PBE+D3(BJ) run on Mg2ZnCl6 in C2/m finished: volume = 21.8 Å^3/atom
r²SCAN run on Au2Pb in Fd-3m finished: volume = 21.7 Å^3/atom [measured: volume 20.75 Å³/atom (diffraction)]
MACE-MPA-0 (machine-learned potential) run on Fe2CoPt in Amm2 finished: volume = 12.9 Å^3/atom
PBEsol run on Ti2GeO in Cmmm finished: volume = 14.0 Å^3/atom